DFT (r2SCAN) run on O5SiV2 (I4_1/amd) finished: total magnetic moment per atom = 0.50 μB/atom
PET-OMAD-S (machine-learned potential) run on Ru-Pt compound RuPt (P4/nmm) finished: atomic volume = 14.2 A^3/atom
DFT-PBEsol run on Cd2SeTe3Zn2 (R3m) finished: theoretical VBM–CBM gap = 0.45 eV
hybrid DFT (HSE06) run on Ag2AsCuS4 (I-4) finished: theoretical VBM–CBM gap = 1.55 eV
hybrid DFT (HSE06) run on ScInAl2O6 (P-3m1), at 4 GPa finished: theoretical min. direct gap = 5.034 eV
PET-MAD-S 1.6 (machine-learned potential) run on W-Cu compound WCu4 (I4/mmm) finished: E_f = 0.19 eV/atom
SOGGA run on hexagonal O3W (P6/mmm) finished: E_f = -2.12 eV/atom [measured: O3W (P21/c): formation enthalpy -201.45 kcal/mol (298 K, yellow form)]
DFT (r2SCAN) run on ordered HgBr0.5I0.5 (P4_2cm) (remark: doubtful: it includes the strain energy of another functional's geometry) finished: E_f = -0.08 eV/atom
DFT (LDA) run on chalcopyrite-type CuN2P, -1.6% biaxial strain in the (110) plane finished: atomic volume = 9.1 A^3/atom
hybrid DFT (HSE06) run on CaSSeSn (Pmm2) finished: CBM effective mass = 0.19 m₀
DFT-PBEsol run on As3Se2 (R-3m) finished: E_f = -0.04 eV/atom
DFT-PBEsol run on strontium oxide (SrO) (P6_3mc), on the lattice of BaO (remark: without LO-TO splitting) finished: ω_max(Γ) = 422 cm-1 [measured: unstrained SrO (Fm-3m): highest zone-centre phonon 224.2 cm⁻¹ (TO mode)]